crystal & symmetry & case & method & remark & result & experiment \\
\hline
ZrVS$_{2}$Se$_{2}$ & P$\bar{6}$m2, hexagonal & - & LDA & - & DOS near E$_{F}$ (about ±0.2 eV) 0.501 states/eV per atom; spin polarization near the Fermi level -52.12 %; maximum site-projected spin moment 0.695 μB & - \\
Rh5PtNi4 & P3m1 & -2.4% uniaxial strain along [0001] & r²SCAN & - & DOS near E$_{F}$ (about ±0.2 eV) 1.323 states/eV per atom; spin polarization near the Fermi level -14.64 %; maximum site-projected spin moment 0.959 μB & - \\
KV$_{2}$Br$_{6}$ & P$\bar{3}$1m, trigonal & spin polarization neglected & PBEsol & - & volume 28.7 A^3/atom & - \\
VNi & Pm-3m & - & HSE12 & doubtful: the cell is unstable against strain in DFT & second-order elastic constant C$_{11}$ 120.1 GPa; second-order elastic constant C$_{12}$ 279.4 GPa; second-order elastic constant C$_{44}$ -34.90 GPa & - \\
Mg2MnN3 & P-1 & - & BEEF-vdW & - & maximum site-projected spin moment 1.077 μB & - \\
In$_{2}$Al$_{4}$AsPSb$_{4}$ & Cm, monoclinic & under +2.25% shear between [001] and [010] & PBEsol & doubtful: the k-mesh, or the interpolation on it, may be too coarse & elastic strain energy 0.933 meV/atom; σ$_{shear}$ 0.525 GPa & - \\
Pb$_{2}$CdBr$_{6}$ & P$\bar{3}$1m, trigonal & - & HSE06 & - & calculated min. direct gap 3.678 eV & - \\
C7H5Br2NO2 & P-1 & +2% uniaxial strain along [010], other dimensions held & M05-2X & - & calculated min. direct gap 6.494 eV & - \\
Ba2CuAs2 & Cmc21 & - & PET-OMat-S (machine-learned potential) & - & Voigt–Reuss–Hill shear modulus 15.08 GPa; Young's modulus E in the Hill approximation 39.34 GPa; Poisson's ratio (Voigt–Reuss–Hill average) 0.305; longitudinal wave speed c$_{L}$ in a polycrystal 3.261 km/s; transverse acoustic velocity v$_{T}$ in polycrystalline form 1.729 km/s; Debye temperature derived from elastic moduli 180.9 K & - \\
TiSn$_{2}$Pt$_{2}$Se$_{10}$ & C2/m, monoclinic & at a pressure of 6 GPa & LDA & - & DOS near E$_{F}$ (about ±0.4 eV) 0.258 states/eV per atom & - \\
Cr6InSi & Pm-3 & -1% biaxial strain in the (001) plane & PET-OMat-S (machine-learned potential) & - & elastic strain energy 2.872 meV/atom; ⟨σ$_{∥}$⟩ (tension positive) -3.688 GPa & - \\
InB3N3P & Amm2 & - & r²SCAN & - & DOS near E$_{F}$ (about ±0.2 eV) 0.319 states/eV per atom & - \\
hafnium nitride (HfN) & P6$_{3}$/mmc, hexagonal & -2.25% [0001] uniaxial strain & PET-OMAD-S (machine-learned potential) & - & volume 11.2 A^3/atom & unstrained HfN (Fm-3m): volume 11.53 Å³/atom (diffraction) \\
La2Ni3 & Cmce & +2% uniaxial strain along [001], other dimensions held & LDA & - & DOS near E$_{F}$ (about ±0.2 eV) 0.847 states/eV per atom; elastic strain energy 2.802 meV/atom; applied uniaxial stress (σ > 0 for tension) 2.404 GPa & - \\
Ru$_{2}$CoSn & F$\bar{4}$3m, cubic & using the Fe$_{2}$CoSn cell parameters & PBEsol+DMFT & - & calculated energy gap 0.00 eV & - \\
Nb2O5 & P-1 & - & QSGW & - & calculated min. direct gap 5.575 eV & Nb2O5 (orthorhombic, Pbam): band gap 3.5 eV \\